KNaCo4Se4 (C2/m) by SevenNet-l3i5 (machine-learned potential) => volume per atom 19.3 Å^3/atom
Al$_2$Mg (Fd$\bar{3}$m), (001) biaxial strain, ε = +1.5% by DFT (PBE) (remark: without LO-TO splitting) => highest-frequency Γ mode without LO–TO splitting 425 cm^-1
PdTi2GeSi2 (P4mm), at 4 GPa by DFT (PBEsol) => volume per atom 14.5 Å^3/atom
GaInNAs (P3m1) by DFT (PBEsol) => a-axis length 3.745 angstrom, c-axis length 12.45 angstrom, mass density 6.005 g cm⁻³, avg. NN distance r$_{NN}$ 2.193 angstrom, distance from arsenic to the closest atom in its first coordination shell 2.362 angstrom, longest As–neighbour distance in the first coordination sphere 2.671 angstrom
Tl$_3$AsS$_3$ (R3m), (11$\bar{2}$0) biaxial strain, ε = -2% by rSCAN => hole conductivity effective mass (directional harmonic mean) 0.542 m0
Ni$_4$Pt$_2$RuMn (Pmm2) by DFT (PBE) => mass density 12.54 g cm⁻³, avg. NN distance r$_{NN}$ 2.579 angstrom, a-axis length 3.714 angstrom, b lattice parameter 3.729 angstrom, c-axis length 7.469 angstrom, mean bond length between the Ru site and its 12 nearest neighbours 2.602 angstrom
Y$_2$SSe$_2$ (P$\bar{6}$m2) by SCAN => volume per atom 29.6 Å^3/atom
GeSiS$_2$Se$_2$ (C2), C2 chemical order, 50% hetero-pairs by optB88-vdW (remark: doubtful) => hole conductivity effective mass (directional harmonic mean) 0.563 m0
AlTaO4 (P21) by DFT (PBEsol) => conduction-band effective mass 2.26 m0
AlCd (Fd$\bar{3}$m) by rSCAN (remark: doubtful: it includes the strain energy of another functional's geometry) => enthalpy of formation 0.26 eV/atom
rubidium hexafluorostannate(IV) (Fm$\bar{3}$m) by DFT-LDA => theoretical VBM–CBM gap 5.46 eV
Co$_2$BaPAs (I4mm) by DFT-LDA => DOS within ~0.2 eV of E$_F$ 0.905 states/eV per atom, largest on-site spin moment 0.000 μ_B
SnMgLi$_2$Ge$_2$ (R3m) by PET-MAD-S 1.6 (machine-learned potential) => volume per atom 21.1 Å^3/atom
GaIn$_3$Se$_3$S (P3m1), (0001) biaxial strain, ε = +0.5% by PBE+D3(BJ) => conduction-band effective mass 0.08 m0
fluorite-type SiO2 (Fm-3m) by r2SCAN meta-GGA => enthalpy of formation -1.67 eV/atom; vs lab value: SiO2 (α quartz, P3121): formation enthalpy = -911 kJ/mol (298.15 K)
NbZr3Si2Ge2 (Pm) by LAK => DOS within ~0.2 eV of E$_F$ 0.409 states/eV per atom
Ta2VN3 (P3) by DFT (PBEsol) => enthalpy of formation -1.33 eV/atom
Pb$_3$Ge$_5$ (P3m1) by r2SCAN meta-GGA => enthalpy of formation 0.23 eV/atom
rock-salt scandium(III) nitride (Fm$\bar{3}$m), constrained to the HfN lattice by DFT (PBEsol) (remark: without LO-TO splitting) => highest-frequency Γ mode without LO–TO splitting 293 cm^-1; vs lab value: ScN (Fm-3m): highest zone-centre phonon = 340.7 cm⁻¹ (film, spectroscopic ellipsometry)
GdScSi4 (I-4m2), on the lattice of GdYSi4 by DFT-LDA => magnetization M 1.12 Bohr magnetons per atom
TaSbSe$_5$ (Cmcm) by SevenNet-0 (machine-learned potential) => volume per atom 49.8 Å^3/atom
Ga4PAs3 (I-42m), -4.5% biaxial strain in the (001) plane, other dimensions held by HSE06@PBE => theoretical lowest direct band-gap energy E$_{dir}$ 1.908 eV; vs lab value: Ga4PAs3 (alloy, F-43m): band gap = 1.72 eV (film, photoluminescence)
rhombohedral AlBiO$_3$ (R3c), (0001) biaxial strain, ε = -2% by DFT (PBEsol) => elastic strain energy 11.68 meV/atom, mean in-plane normal stress in the tension-positive convention -8.803 GPa
phenacite-type trigermanium tetranitride by r2SCAN meta-GGA => isotropic shear modulus μ (Hill approximation) 88.08 GPa, polycrystalline Young's modulus (Hill) 230.3 GPa, elastic tensor component C$_{11}$ 319.5 GPa, elastic tensor component C$_{12}$ 164.3 GPa, elastic tensor component C$_{13}$ 97.45 GPa; vs lab value: Ge3N4 (Fd-3m): shear modulus = 188 GPa (laser ultrasonics)
B$_4$N$_3$Sb (P3m1) by GFN1-xTB (tight binding) => volume per atom 8.9 Å^3/atom
cubic SrCaFeNbO₆ (No. 216) by r2SCAN meta-GGA (remark: doubtful: it includes the strain energy of another functional's geometry) => enthalpy of formation -2.66 eV/atom
Cd$_3$SeTe$_2$ (P3m1) by Stillinger-Weber (force field) (remark: without LO-TO splitting) => highest-frequency Γ mode without LO–TO splitting 237 cm^-1
trigonal elemental selenium by PET-MAD-S 1.6 (machine-learned potential) (remark: doubtful: it includes the strain energy of another functional's geometry) => ΔE relative to C2/m -235.6 meV/atom
WTaCN (Pmm2) by MACE-MPA-0 (machine-learned potential) => enthalpy of formation -0.46 eV/atom
Al$_2$EuSi$_2$ (P$\bar{3}$m1), uniaxially strained by +0.5% along [0001] by DFT (PBE) => magnetization M 1.37 Bohr magnetons per atom; vs lab value: unstrained Al2EuSi2 (P-3m1): saturation moment per atom = 1.4 μB (single crystal, in a saturating field, 2 K, SQUID magnetisation)
fluorite-type tin(IV) oxide (Fm$\bar{3}$m) by PET-MAD-S 1.6 (machine-learned potential) => lowest zone-center optical phonon frequency (negative if imaginary) 310.0 cm^-1
brunogeierite (GeFe$_2$O$_4$), (111) biaxial strain, ε = +1.5% by DFT (PBEsol) => magnetization M 1.14 Bohr magnetons per atom